First-principles data

Ca2NbN3 in No. 15 / optB88-vdW / volume per atom 15.6 Å³/atom
GeBrAt in No. 156 / hybrid DFT (HSE06) / calculated largest gap near E_F 2.366 eV / calculated highest occupied to lowest unoccupied eigenvalue gap 2.366 eV
PtCoO2 in No. 166, Ni_Co defect, 25% Ni doping / hybrid DFT (HSE06) / degree of spin polarisation around E_F 46.86 % / total magnetic moment per cell 1.494 Bohr magnetons / highest spin magnetic moment among all atomic sites 1.541 Bohr magnetons
rock salt chromium nitride, (0 0 1) face, 4.1 Å slab / CHGNet 0.3.0 (machine-learned potential) (remark: not the ground state) / surface energy σ 0.34 J m-2
In4Ga2PAs5 in No. 25, Sb_As defect (site 3 of 5), site fraction 1/10 / DFT (r2SCAN) / energy of substitution 0.60 eV
uranium oxytelluride (UOTe) in No. 129, Cl_O defect, site fraction 1/8 / hybrid DFT (HSE06) / total magnetic moment per cell 17 Bohr magnetons / highest spin magnetic moment among all atomic sites 1.787 Bohr magnetons
FeIrB, (100)-oriented film, roughly 8 angstroms thick, using the ordered phase's crystallographic axes, outermost iron atoms replaced by ruthenium / DFT (PBEsol) / average nearest-neighbor distance ⟨d_NN⟩ 2.055 Å / z_max − z_min of the atomic positions 7.265 Å / distance from a substituted site to the nearest host atom in the film 2.084 Å
FeIr5 in P4/mmm / DFT (r2SCAN) / average DOS within approximately ±0.4 eV of the Fermi level 0.832 states/eV per atom / highest spin magnetic moment among all atomic sites 3.062 Bohr magnetons
Nb3CoC4 in No. 221 / hybrid DFT (HSE06) / E_f -0.26 eV per atom
AsNbO4 in No. 2, Nb_As[0] defect, 36-atom host supercell / r²SCAN+D3(BJ)-ATM / calculated largest gap near E_F 2.097 eV / calculated highest occupied to lowest unoccupied eigenvalue gap 0.262 eV
SrPd4In6 in I-42m, (100) surface, 10.5 Å film / r²SCAN+D3(BJ)-ATM / vacuum work function 4.19 eV
dicalcium manganate (Ca2MnO4) in No. 55 / hybrid DFT (HSE06) / E_f -2.47 eV per atom
YInO3 in P63cm, Hf substituting for Y (site 2 of 2), 1 in 6 / hybrid DFT (HSE06) / calculated largest gap near E_F 3.126 eV / calculated highest occupied to lowest unoccupied eigenvalue gap 0.000 eV; vs observed: undoped YInO3 (P63cm): band gap 3.8 eV (powder, diffuse reflectance edge)
pyrite-type SnO2 in Pa-3, H substituting for O, 1 in 16 / SevenNet-l3i5 (machine-learned potential) / energy of substitution 3.52 eV
Zr2N2O in No. 12, (1 0 0) face, 15.6 Å slab / BLYP / calculated smallest valence-to-conduction band gap at the same k-point 1.804 eV
AgF2H in No. 166, (11-20) face, 5.5 Å slab / revTPSS (remark: doubtful: it includes the strain energy of another functional's geometry) / surface energy σ 0.15 J m-2
AlCu in No. 11, (0 1 0) face, 11.9 Å slab / DFT (r2SCAN) / average nearest-neighbor distance ⟨d_NN⟩ 2.482 Å / film thickness t from the outermost nuclear positions 10.11 Å / min. internuclear distance 2.431 Å
Ni5Cu in No. 187, (11-20) face, 6.1 Å slab / DFT (r2SCAN) / surface energy σ 2.33 J m-2
NbWCr2 in No. 123, V_Nb[0] defect, 32-atom host supercell / hybrid DFT (HSE06) / average DOS within approximately ±0.4 eV of the Fermi level 0.540 states/eV per atom
In3Ga3As5Sb in No. 25, Pb_In defect (next to 4 As), site fraction 1/6 / mBEEF (remark: doubtful: it includes the strain energy of another functional's geometry) / energy of substitution 1.17 eV
tetragonal STO, vanadium replacing Sr, site fraction 1/8 / DFT (r2SCAN) / total magnetic moment per cell 3 Bohr magnetons
Y4SeS2 in R-3m, (11-20) surface, 3.8 Å film / BEEF-vdW (remark: doubtful: it includes the strain energy of another functional's geometry) / surface energy σ 1.03 J m-2
CdHgZnS3 in No. 4 / r²SCAN+D3(BJ) / directionally averaged hole effective mass (harmonic mean) 0.341 m_e
Sn2Se3 in Cc, neutral Sn vacancy (4-fold site), 30-atom cell, Se-rich / DFT (r2SCAN) / formation enthalpy 0.67 eV